Calculated properties

VH4O2Cl2 [C2/m]
functional: DFT (LDA)
remark: not the ground state
largest atomic spin magnetic moment: 3.040 μB

trigonal Mg2Pd3Sb [No. 164], biaxially strained by -2.4% in the (0001) plane
functional: vdW-DF
electronic density of states near the Fermi level (within about 0.2 eV): 0.348 states/eV per atom
elastic strain energy: 10.66 meV per atom
⟨σ∥⟩ (tension positive): -3.889 GPa

orthorhombic ordered Cd0.8Zn0.2S0.6Se0.4 [No. 44]
functional: hybrid DFT (HSE06)
computed bandgap: 1.7 eV

tetragonal Rh3NiAl4 [No. 123]
functional: DFT (r2SCAN)
E_form: -1.0 eV atom⁻¹

orthorhombic YScIn2N4 [No. 25]
functional: LAK
computed minimum direct energy gap: 2.292 eV

orthorhombic ordered In0.25Ga0.5Al0.25As [No. 38]
functional: PET-OMat-S (machine-learned potential)
average lattice thermal conductivity at 300 K: 16.50 W/m-K
isotropic average of the lattice thermal conductivity tensor at 300 K in the absence of isotopic disorder: 16.63 W/m-K

orthorhombic CaCrOS [No. 36]
functional: DFT-PBEsol
mean atomic volume: 16 Å³ per atom

hexagonal WAs2 [No. 181]
functional: DFT (r2SCAN)
lowest ω_opt(Γ) (< 0 if imaginary): -106.6 cm-1

CaLaN4 [C2], on the lattice of SrLaN4
functional: DFT (LDA)
electronic density of states near the Fermi level (within about 0.2 eV): 0.517 states/eV per atom

γ-GaSe [R3m], +1.6% uniaxial strain along [11-20]
functional: r2SCAN+D3(BJ)
computed bandgap: 1.3 eV
experiment: unstrained GaSe (R3m): band gap = 2.0 eV

shcherbinaite (V2O5), +2.25% [010]/[100] shear strain
functional: r2SCAN+D3(BJ)-ATM
remark: without LO-TO splitting
highest Γ-point phonon frequency: 1048 cm-1
experiment: unstrained V2O5 (Pmmn): highest zone-centre phonon = 992 cm⁻¹ (Raman spectroscopy)

In3Ga5P2As6 [R3m], at 1 GPa
functional: r2SCAN+D4
mean atomic volume: 24 Å³ per atom

stannite-type Cu2HgSnS4
functional: DFT (LDA)
lowest ω_opt(Γ) (< 0 if imaginary): 43.56 cm-1

monoclinic Pb2BiSbSe5 [No. 8]
functional: PET-MAD-S 1.6 (machine-learned potential)
remark: without LO-TO splitting
highest Γ-point phonon frequency: 184 cm-1

BaCa [P63/mmc], on the lattice of BaSr
functional: DFT-PBEsol
remark: doubtful
room-temperature resistivity: 65 μΩ-cm

hexagonal TaAlB4 [No. 191]
functional: MACE-MPA-0 (machine-learned potential)
E_form: -0.4 eV atom⁻¹